DFT results

Bi₃Ba₄KO (I4/mcm)
functional: hybrid DFT (HSE06)
computed energy band gap: 1.34 eV

MoMgPb₂O₆ (R3)
functional: hybrid DFT (HSE06)
computed energy band gap: 2.44 eV

Cr₂SeCl₂ (P-3m1)
functional: hybrid DFT (HSE06)
computed energy band gap: 0.00 eV

CaRb₄Sb₂ (R-3m)
functional: hybrid DFT (HSE06)
computed energy band gap: 0.55 eV

ScAuSi (P-6m2)
functional: hybrid DFT (HSE06)
computed energy band gap: 0.00 eV

AlSrSiN₃ (Cc)
functional: hybrid DFT (HSE06)
computed energy band gap: 4.60 eV

WTe₂ (P-6m2)
functional: hybrid DFT (HSE06)
computed energy band gap: 1.43 eV
observed: WTe2 (1T' monolayer, Pmn21): band gap = 0.06 eV (monolayer, film, ARPES)

PbICl (P4/nmm)
functional: G0W0 with spin-orbit coupling
computed energy band gap: 3.32 eV

SrC₄O₄ (I-4m2)
functional: DD-r2SCANH with spin-orbit coupling
computed energy band gap: 5.38 eV

Au₂Sr₃O₆ (P1)
functional: hybrid DFT (HSE06)
computed energy band gap: 2.71 eV

cubic SnK₂Cl₆ (Fm-3m)
functional: DD-r2SCANH with spin-orbit coupling
computed energy band gap: 5.51 eV

TiCu₂Tl₂Te₄ (C222)
functional: DD-r2SCANH with spin-orbit coupling
computed energy band gap: 0.96 eV